Computed values

- cubic RuPtP (F-43m): LDA energy of formation -0.5 eV/atom
- tetragonal Y2NbVO8 (I-4): HSE06 energy of formation -3.3 eV/atom
- orthorhombic RaAu2Br6 (Immm): PET-MAD-S 1.6 (machine-learned potential) energy of formation -1.0 eV/atom
- monoclinic YBi3S4Se2 (Pm): r2SCAN+D3(BJ) energy of formation -0.9 eV/atom
- orthorhombic LaNbO4 (Cmc2_1): LDA (remark: doubtful: it includes the strain energy of another functional's geometry) energy of formation -3.5 eV/atom
- Al2GaPO7 (Cm): r2SCAN energy of formation -2.8 eV/atom
- trigonal Ru3Rh2Pt (P3m1): vdW-DF-C09 (remark: doubtful: it includes the strain energy of another functional's geometry) energy of formation 0.0 eV/atom
- MgLaAg2Ga2 (P-3m1): PET-MAD-S 1.6 (machine-learned potential) energy of formation -0.4 eV/atom
- Mn3Cu (Pm-3m): rMS-RPBEl (remark: doubtful: the run may have ended in a false, metastable or unconverged electronic or spin state) energy of formation 0.3 eV/atom
- PdAl4Si (I41/amd): HSE06 (remark: doubtful: it includes the strain energy of another functional's geometry) energy of formation -0.4 eV/atom
- rhombohedral MgCdO2 (R-3m): LDA (remark: doubtful: it includes the strain energy of another functional's geometry) energy of formation -2.1 eV/atom
- hexagonal HfCuAl (P-6m2): PBEsol energy of formation -0.4 eV/atom
- CsHF2 (R-3m): SCAN+rVV10 energy of formation -2.4 eV/atom; vs measured: CsHF2 (I4/mcm): formation enthalpy = -923.9 kJ/mol (298.15 K, evaluated thermochemical table)
- orthorhombic MgGe2S2Se (Immm): LAK energy of formation -0.5 eV/atom
- monoclinic BaPtAs2 (P2/m): r2SCAN energy of formation -1.0 eV/atom
- triclinic Zn2SnSiAs3P (P1): LDA (remark: doubtful: it includes the strain energy of another functional's geometry) energy of formation -0.2 eV/atom
- orthorhombic LiC2N3 (Cmcm): r2SCAN+D3(BJ) energy of formation -0.2 eV/atom
- Cr3MnSn2 (P4mm): r2SCAN energy of formation 0.5 eV/atom
- monoclinic HfW2ZrSi4 (Pm): LDA (remark: doubtful: it includes the strain energy of another functional's geometry) energy of formation -0.5 eV/atom
- D022 MoNi3: HSE06 (remark: doubtful: it includes the strain energy of another functional's geometry) energy of formation 0.1 eV/atom
- rhombohedral Be2Pb5S4Se3 (R3m): PBEsol energy of formation -0.4 eV/atom
- monoclinic Al2PSb (Cm): HSE06 energy of formation -0.5 eV/atom
- SrRu2Si2 (I4/mmm): PET-OMAD-S (machine-learned potential) energy of formation -0.7 eV/atom
- orthorhombic NaAgO (Cmme): MACE-MPA-0 (machine-learned potential) energy of formation -0.9 eV/atom
- tetragonal Nb2TaMo2 (I4/mmm): HSE06 (remark: doubtful: it includes the strain energy of another functional's geometry) energy of formation -0.1 eV/atom
- tetragonal HfTiSn (I4mm): OFR2 energy of formation -0.3 eV/atom
- Ti3Ga (Pm-3n): SevenNet-0 (machine-learned potential) energy of formation -0.4 eV/atom
- trigonal Nb4V2CN (P-3m1): MACE-MPA-0 (machine-learned potential) energy of formation -0.3 eV/atom
- tetragonal K2CdGeS4 (I-4): LDA energy of formation -1.0 eV/atom
- tetragonal SrRh2B2N (I4/mmm): r2SCAN energy of formation -0.9 eV/atom
- Ti4C2GeCd (P-6m2): SevenNet-l3i5 (machine-learned potential) energy of formation -0.7 eV/atom
- RbK3AuICl2 (Pm): PBEsol energy of formation -1.4 eV/atom